formula & space group & case & theory & result & experiment \\
\hline
NbZr3N3 & Cmcm & (001) surface plane, 4.6 Å thick film & PBEsol & work function φ 2.98 eV & - \\
Cu4Ag3 & I4/mmm & (100) surface plane, 5.7 Å thick film & PBEsol & electronic DOS in a window of about ±0.2 eV centered on the Fermi energy 0.324 states/eV per atom & - \\
Na4OI2 & I4/mmm & (100) surface plane, 11.6 Å thick film & MS-PBEl & electron affinity (EA) 1.78 eV & - \\
InTlNa2S4 & P2/m & - & r2SCAN+D3(BJ)+SOC & theoretical max. energy gap near EF 1.070 eV; theoretical energy of the lowest unoccupied state relative to the highest occupied state 1.070 eV & - \\
VAg2KO4 & I-42m & (100) surface plane, 11.6 Å thick film & r2SCAN+D3(BJ)-ATM & theoretical bandgap 1.35 eV & - \\
CoAl6Ge2 & P31m & neutral Ge vacancy, 27-atom cell & r2SCAN & electronic DOS in a window of about ±0.4 eV centered on the Fermi energy 0.305 states/eV per atom & - \\
Cu5Pt4 & I4/mmm & (001) surface plane, 3.8 Å thick film & HSE06 & work function φ 5.12 eV & - \\
Ag2MgGeS4 & I-4 & - & HSE06 & ΔHf -0.65 eV per atom & - \\
NaCl-type barium telluride & - & - & PBEsol & atomic volume 41.8 Å³ per atom & volume = 42.62 Å³/atom (diffraction) \\
SnTa & - & slab model of the (001) surface, around 11 angstroms thick, outermost tin swapped out for germanium & PBEsol & work function φ 4.15 eV & - \\
PdSrP & P63/mmc & - & HSE06 & electronic DOS in a window of about ±0.2 eV centered on the Fermi energy 0.262 states/eV per atom & - \\
FrVTe2 & C2/c & (001) surface, 5.6 Å film & HSE06 & IP 5.16 eV & - \\